Computed values

formula; space group; system; theory; remark; result; experimental value
CoPd2NiGe4; Pm; -0.5% (001) biaxial strain; GGA-PBE; -; "cell parameter a 5.585 Å; cell parameter along the b axis 3.430 Å; c 6.215 Å; calculated density 8.662 g/cm3; mean nearest-neighbor separation 2.406 Å; shortest Pd–X distance (X in the first shell) 2.466 Å"; -
MnSe; I-4m2; -1.2% (110) biaxial strain; GGA-PBE; -; "highest Gamma-point phonon wavenumber of the calculated cell 214.8 cm⁻¹; largest single-site spin moment (m_max) 4.108 μB; E_strain 0.924 meV/atom; average in-plane normal stress (+ tensile, − compressive) -0.468 GPa"; -
RbGeBr2I; P4/mmm; -; GGA-PBE; -; "cell parameter a 5.565 Å; c 5.956 Å; calculated density 4.004 g/cm3; mean nearest-neighbor separation 3.052 Å; shortest Br–X distance (X in the first shell) 2.783 Å; longest Br–neighbour distance in the first coordination sphere 2.783 Å"; -
TiVCSi; R3m; -; MACE-MPA-0 (machine-learned potential); -; volume 12.4 Å^3/atom; -
TeBr2; P42/mnm; at 1 GPa; rev-vdW-DF2; -; average electron effective mass 0.34 m0; -
ZnGeN2; R3m; +1.6% biaxial strain parallel to (0001), zero out-of-plane strain; PW91; without LO-TO splitting; highest phonon wavenumber at q = 0 (without LO–TO splitting) 705 cm⁻¹; unstrained ZnGeN2 (Pna21): highest zone-centre phonon 785.9 cm⁻¹ (single crystal, polarized micro-Raman)
ordered Hg0.5Cd0.5S0.5Se0.5; Pmm2; -; PET-OMat-S (machine-learned potential); -; B0 47 GPa; -
RuNiSi2; P4/mmm; under an applied pressure of 1.5 GPa; GGA-PBE; -; "mean density of states in a window of roughly ±0.2 eV centred on EF 0.363 states/eV per atom; ⟨vF⟩ 4.626 10⁵ m/s"; -